DFT results

* Sb2S3 (R-3m), sheet, 1 layer: PBE+D3(BJ) cleavage energy 0.35 J m⁻²
* rock-salt ZnO (Fm-3m, #225): HSE06@PBE computed band-gap energy 2.72 eV; vs experiment: ZnO (P63mc): band gap = 3.37 eV (powder, 10 K, photoluminescence)